Simulation summary

NiPtCo2 (space group Cmmm), -2.25% [001] uniaxial strain; EAM (force field); volume 11.7 Å³ per atom
Ru5GeSi2 (space group P2/m); MACE-MPA-0 (machine-learned potential); volume 13.4 Å³ per atom
antifluorite lithium telluride (space group Fm-3m), 0.5 GPa; r2SCAN+D3(BJ); computed smallest direct gap 3.995 eV
HfSnSi2O8 (space group Pm); HSE06@PBE; computed smallest direct gap 4.284 eV
Ge6SSe2Te3 (space group C2/m), 1.5 GPa; PBE (remark: doubtful: the gap is so narrow that the bands may be inverted); electron effective mass 0.09 electron masses
B2 ScAg; PBE (remark: without LO-TO splitting); highest zone-center phonon 158 cm⁻¹
B2 AgMg (space group Pm-3m), 12 GPa; PBE; volume 16.2 Å³ per atom; vs measured: AgMg (Pm-3m) at ambient pressure: volume = 16.85 Å³/atom (diffraction)
2H-silver indium oxide, -3% (0001) biaxial strain; PBE; volume 14.7 Å³ per atom; vs measured: unstrained AgInO2 (R-3m): volume = 14.63 Å³/atom (diffraction)
Al2Ga2BP5 (space group R3m), -4.5% [11-20] uniaxial strain, lateral dimensions fixed; PBE (remark: doubtful); electron effective mass 0.41 electron masses
V4ScLu3O16 (space group C222); PBE+U; volume 12.8 Å³ per atom
NbLiS3 (space group R-3c); PBEsol; volume 19.1 Å³ per atom
antimony sulfide (Sb2S3), sheet, +2.4% uniaxial strain along the shortest lattice vector; LDA; energy relative to the unstrained cell 3.478 meV/atom; uniaxial stress, positive in tension 1.807 N/m
GaFeMnAs (space group P21), +2.25% (010) biaxial strain; LDA; volume 12.6 Å³ per atom
TiSi2O6 (space group C222), -2.4% (100) biaxial strain; LDA; hole mass (harmonic mean over directions) 2.027 m_e; energy relative to the unstrained cell 9.113 meV/atom; mean in-plane stress, positive in tension -3.706 GPa
Ta2VC3 (space group I4/mmm), +1.5% biaxial strain in the (001) plane; PBE; volume 10.8 Å³ per atom
tetragonal CsAuI3 (space group I4/mmm), -1.2% biaxial strain in the (100) plane; PBE; energy relative to the unstrained cell 0.619 meV/atom; mean in-plane stress, positive in tension -0.181 GPa
Ba2PSbO6 (space group Fm-3m); PBE; volume 13.5 Å³ per atom
In2SbAlN4 (space group I-4), keeping the In2GaAlN4 lattice; r²SCAN; density of states within about 0.2 eV of the Fermi level 0.148 states/eV per atom
Al4MoNb (space group F222), 5 GPa; PBE; volume 15.6 Å³ per atom
AgBiSe2 (space group I41/amd); PBEsol; energy relative to the P4/mmm structure -48.85 meV/atom
SnLi2BaSe4 (space group P-421m); PBE; formation energy -0.93 eV per atom
NiPdCuFe (space group Pmm2); MACE-MPA-0 (machine-learned potential); formation energy 0.01 eV per atom
Hf2CaSrO6 (space group P4/mmm), 8 GPa; LDA; volume 12.8 Å³ per atom
OsHf (space group Pm-3m), +1% (111) biaxial strain; PW91; density of states within about 0.2 eV of the Fermi level 0.143 states/eV per atom; energy relative to the unstrained cell 4.048 meV/atom; mean in-plane stress, positive in tension 3.772 GPa